DFT results

## FeNiBP (Pm)
LDA results
cell volume per atom: 9.3 Å3/atom

## Pb2SSe (R-3m), at 2 gigapascals
HSE results
calculated band gap: 0.58 eV
observed: PbS0.5Se0.5 (alloy, Fm-3m) at ambient pressure: band gap 0.33 eV (300 K)

## Mg2SnGeO6 (Cm), -0.5% biaxial strain parallel to (100)
GGA-PBEsol results
energy relative to the unstrained structure: 0.444 meV/atom
mean biaxial stress (tension positive): -1.001 GPa

## ScIn2AlO6 (scandium indium aluminum oxide) (R3)
GGA-PBE results
mass density: 5.646 g/cm3
⟨d_NN⟩: 2.006 angstrom
lattice constant a: 5.331 angstrom
unit cell dimension c: 14.25 angstrom
⟨d_NN⟩ (In site, 6-fold coordination): 2.223 angstrom

## calcium orthosilicate (P21/c), under uniaxial strain of -4.5% in the [100] direction
GGA-PBEsol results
energy relative to the unstrained structure: 9.899 meV/atom
uniaxial stress (tension positive): -4.940 GPa

## VNbCB (R3m)
PET-OMAD-S (machine-learned potential) results
elastic constant C44: 178.0 GPa
polycrystalline Poisson's ratio ν (Hill average): 0.251
longitudinal wave velocity of the polycrystalline aggregate: 8.322 km/s
v_t (polycrystal): 4.798 km/s
Debye temperature (elastic): 728.0 K

## Al5PAs4 (I-4)
LDA results
remark: doubtful
electron band mass: 0.31 m₀

## 2H-SnS2 (P-3m1)
HSE results
calculated lowest direct band-gap energy E_dir: 2.647 eV
observed: smallest direct gap 2.88 eV (CdI2 type (C6), direct transition, optical absorption)

## Ca2NbSnO6 (I4/m), at 7.5 GPa
r²SCAN results
density of states within about 0.2 eV of the Fermi energy: 0.786 states/eV per atom

## CuAlAs2P2 (C2)
rev-vdW-DF2 results
calculated band gap: 0.87 eV

## CsLi3O2 (cesium lithium oxide) (P-3m1)
GGA-PBE results
remark: doubtful
orientationally averaged effective hole mass (harmonic average): 4.930 m₀

## Sc4InN5 (C2/m), +1% uniaxial strain along [100]
GGA-PBEsol results
maximum distance from Sc to its first-shell neighbors: 2.268 angstrom
average strain perpendicular to the loading direction: -0.198 %

## AgAl5Se8 (silver aluminum selenide) (F-43m), -3% biaxial strain parallel to (001)
HSE06@PBE results
calculated lowest direct band-gap energy E_dir: 1.786 eV

## Ag2TaNbO6 (silver tantalum niobium oxide) (R-3)
SevenNet-0 (machine-learned potential) results
remark: without LO-TO splitting
ω_max(Γ): 892 cm⁻¹

## TaNbC2 (tantalum niobium carbide) (P3m1), lattice fixed to that of TaNbN2
GGA-PBE results
density of states within about 0.2 eV of the Fermi energy: 0.655 states/eV per atom
average electron speed at the Fermi level: 3.922 10⁵ m/s

## FeBiSbTe4, 2D form
GGA-PBE results
magnetization M: 0.57 μB per atom

## KLaNBr (R3m), +1.6% biaxial (11-20) strain at constant perpendicular cell length
GGA-PBEsol results
⟨d_NN⟩: 2.788 angstrom
distance from lanthanum to the closest atom in its first coordination shell: 2.406 angstrom
maximum distance from La to its first-shell neighbors: 2.423 angstrom

## elemental selenium (Pm-3m), +1.2% biaxial strain parallel to (001)
GGA-PBE results
density of states within about 0.2 eV of the Fermi energy: 0.513 states/eV per atom
average electron speed at the Fermi level: 15.36 10⁵ m/s
mean biaxial stress (tension positive): 1.769 GPa

## YScV2Si4S4 (I4mm), +0.8% biaxial strain parallel to (001)
GGA-PBEsol results
calculated band gap: 0.00 eV

## La2YAlO6 (lanthanum yttrium aluminum oxide) (P3m1)
SevenNet-l3i5 (machine-learned potential) results
cell volume per atom: 14.0 Å3/atom

## CdZnS2 (P-4m2)
LDA results
lowest ω_opt(Γ) (< 0 if imaginary): 65.27 cm⁻¹

## In5P2As2Sb (Imm2), +3% biaxial strain in the (001) plane
LDA results
cell volume per atom: 28.3 Å3/atom

## IrCoSi4 (iridium cobalt silicide) (R-3m)
GGA-PBE results
cell volume per atom: 14.2 Å3/atom

## InGa2P3 (indium gallium phosphide) (P3m1), lattice fixed to that of InGa2As3
LDA results
bulk modulus K: 46 GPa

## PtSSe (P1)
PET-OMAD-S (machine-learned potential) results
remark: doubtful: it includes the strain energy of another functional's geometry
energy difference ΔE with respect to the C2/m ordered configuration: 1.476 meV/atom

## DyY (R-3m)
PET-OMat-S (machine-learned potential) results
cell volume per atom: 31.8 Å3/atom

## CdZn2SSe2 (Cm), under uniaxial strain of -0.5% in the [100] direction
Stillinger-Weber (force field) results
energy relative to the unstrained structure: 0.178 meV/atom
uniaxial stress (tension positive): -0.498 GPa

## Al2GeSiO7 (Cm)
HSE06@PBE results
calculated band gap: 5.31 eV

## Cd3Mg3S5Te (P3m1)
PBE0@PBE results
calculated band gap: 1.70 eV

## intermetallic Li2PbIn (Fm-3m)
GGA-PBE results
calculated band gap: 0.00 eV

## yttrium orthotantalate (C2/m), under uniaxial strain of -2% in the [100] direction
GGA-PBE results
energy relative to the unstrained structure: 3.366 meV/atom
uniaxial stress (tension positive): -3.331 GPa

## monostrontium ruthenate (Pm-3m), lattice fixed to that of SrHfO3
GGA-PBEsol results
magnetization M: 0.49 μB per atom
observed: unstrained SrRuO3 (orthorhombic distorted perovskite (GdFeO3 type), Pnma): saturation moment per atom 0.28 μB (high-field magnetization)